First-principles data

Compound, Space group, System, Method, Remark, Result, experiment
PtNiO4, P-3m1, "-3% uniaxial strain along [0001], other dimensions held", optB88-vdW, doubtful: the gap is so narrow that the bands may be inverted, directional harmonic mean hole mass ⟨1/m_h*⟩⁻¹ 2.480 m_e, -
CuBaTeF, P4/nmm, on the lattice of BaCuSeF, DFT (PBEsol), -, electron effective mass m* 0.34 m_e, -
InAg2AsS4, Ama2, -, DFT (r2SCAN), -, electron effective mass m* 0.75 m_e, -
L11 PtCu, R-3m, "+1.6% biaxial strain in the (10-10) plane, other dimensions held", DFT-LDA, -, density of states within about 0.2 eV of the Fermi energy 0.409 states/eV per atom; mean magnitude of the group velocity on the Fermi surface 7.704 10⁵ m/s; strain energy 11.10 meV per atom; mean in-plane stress (negative in compression) 8.091 GPa, -
anti-La2O3-type magnesium nitride, -, -, hybrid DFT (HSE06), -, a-axis length 3.412 Å; unit cell dimension c 5.644 Å; density ρ 2.945 g/cm³; ⟨d_NN⟩ 2.118 Å; shortest center-to-vertex distance in the Mg coordination polyhedron 2.046 Å; maximum first-shell Mg–neighbour separation r_max 2.405 Å, "Mg3N2 (body-centred cubic, Ia-3): density = 2.71 g/cm³"
SrB2PbS6, R-3, -, CAM-B3LYP, -, computed smallest valence-to-conduction band gap at the same k-point 3.614 eV, -
LuSbO4, P2/c, -, SevenNet-l3i5 (machine-learned potential), without LO-TO splitting, ω_max(Γ) 721 cm⁻¹, -
ordered TiS0.5Se0.5Te, R3m, -, rVV10, -, enthalpy of formation -0.86 eV atom⁻¹, -
Zn2CuMgO4, I-42m, -, CHGNet 0.3.0 (machine-learned potential), -, cell volume per atom 12.3 Å³ per atom, -
BaNiO3, P63mc, -, DFT (r2SCAN), doubtful, cell volume per atom 13.2 Å³ per atom, volume = 13.20 Å³/atom (diffraction)
PtLaPO, P4/nmm, -, mBEEF, -, reflectance at 589 nm 19.42 %; n at 589 nm 2.567; Im(ñ) at 589 nm 0.140; n at 193 nm 2.281; Im(ñ) at 193 nm 1.357, -
NiCo2FeMn, Fmm2, -, DFT (r2SCAN), -, total magnetic moment per atom 1.95 μB/atom, -
AlIrZrBe, F-43m, -, DFT (r2SCAN), -, computed electronic band gap 0.55 eV, -
As2SeSBr2, Pm, -, DFT (PBEsol), doubtful: it includes the strain energy of another functional's geometry, enthalpy of formation -0.38 eV atom⁻¹, -
CdInTlGeTe4, I222, -, DFT (r2SCAN), -, density ρ 6.491 g/cm³; ⟨d_NN⟩ 2.881 Å; a-axis length 7.129 Å; unit cell dimension b 8.462 Å; unit cell dimension c 8.605 Å; average distance from the Te site to its 2 nearest neighbors 2.743 Å, -
Ag4FeLu5, P4/mmm, -, hybrid DFT (HSE06), -, total magnetic moment per atom 0.30 μB/atom, -
La2Au6Al, P-3m1, -, hybrid DFT (HSE06), -, incompressibility 94 GPa, -
carbon dioxide-III, -, -, rev-vdW-DF2, -, cell volume per atom 14.3 Å³ per atom, "CO2 (Pa-3): volume = 14.82 Å³/atom (150 K, diffraction)"
W6TaHfS12Se4, Imm2, at 2 GPa, MGGAC, -, computed electronic band gap 0.00 eV, -
stibnite Sb2S3, Pnma, +0.75% shear strain between [001] and [010], rev-vdW-DF2, -, directional harmonic mean hole mass ⟨1/m_h*⟩⁻¹ 0.903 m_e; strain energy 0.135 meV per atom; τ 0.239 GPa, -
GaYGe, P63/mmc, -, hybrid DFT (HSE06), -, lowest zone-center optical phonon frequency (negative if imaginary) -68.94 cm⁻¹, -
AcCsS2, P63/mmc, -, DFT (PBEsol), doubtful, directional harmonic mean hole mass ⟨1/m_h*⟩⁻¹ 1.231 m_e, -
ordered PuSe0.25S0.75, Pm-3m, "+2.4% biaxial strain in the (001) plane, other dimensions held", DFT (r2SCAN), -, density of states within about 0.2 eV of the Fermi energy 2.010 states/eV per atom; spin polarisation of the electronic states near the Fermi level 89.01 %; highest spin magnetic moment among all atomic sites 5.559 μ_B; strain energy -27.70 meV per atom; mean in-plane stress (negative in compression) 3.881 GPa, -
WZrCaO6, P312, -, DFT (PBEsol), without LO-TO splitting, ω_max(Γ) 774 cm⁻¹, -
InAu4Ba2Si3, P-4m2, -, LAK, -, cell volume per atom 23.5 Å³ per atom, -
IrMg2O4, P2/m, -, vdW-DF-cx, -, total magnetic moment per atom 0.00 μB/atom, -
Pt2MnSc, P4/mmm, -, PBEsol+DMFT, -, largest long-lived d-shell local moment in the paramagnetic state 3.654 μ_B; largest instantaneous d-shell magnetic moment 3.784 μ_B, -
Ag3Ge, Pm-3m, -, DFT (r2SCAN), -, density ρ 9.479 g/cm³; ⟨d_NN⟩ 2.906 Å; a-axis length 4.110 Å; average distance from the Ag site to its first coordination shell 2.906 Å, -
CoFePd2, Imm2, -, hybrid DFT (HSE06), -, density of states within about 0.2 eV of the Fermi energy 0.449 states/eV per atom; spin polarisation of the electronic states near the Fermi level -51.94 %; highest spin magnetic moment among all atomic sites 3.486 μ_B, -
Bi3Ga4Sb, I4mm, -, DFT (PBEsol), without LO-TO splitting, ω_max(Γ) 160 cm⁻¹, -
GdSiO, C2/m, -, HISS, -, computed electronic band gap 1.28 eV, -
Ag7Zr6F31, R-3, +0.5% uniaxial strain along [11-20], DD-r2SCANH, -, computed electronic band gap 6.76 eV, -